Simulation summary

Calculations on Zr₃N (R3̄c) with r²SCAN yield a theoretical VBM–CBM gap of 0.00 eV. With an optimally tuned hybrid, we obtain for Mg4TiN4 (P-1) a theoretical VBM–CBM gap of 3.00 eV. Measurements on MgO2 (Pa-3) find an optical gap of 4.41 eV (nanostructure, UV-Vis absorption). With GW (G0W0@r2SCAN), we obtain for cubic MgO₂ a theoretical VBM–CBM gap of 8.15 eV. With HSE, we obtain for Be2Si2AsP3 (C2) a theoretical VBM–CBM gap of 1.68 eV. Calculations on SrPtGa (P2₁3) with r²SCAN yield a theoretical VBM–CBM gap of 0.00 eV. With HSE, we obtain for Sr₃Ga₂O₆ (I4/mmm) a theoretical VBM–CBM gap of 2.85 eV. Calculations on Ba₃Sb₂O₈ (R3̄m) with G0W0 with spin-orbit coupling yield a theoretical VBM–CBM gap of 5.55 eV. With HSE, we obtain for BaBi2Ta2O9 (I4/mmm) a theoretical VBM–CBM gap of 3.53 eV.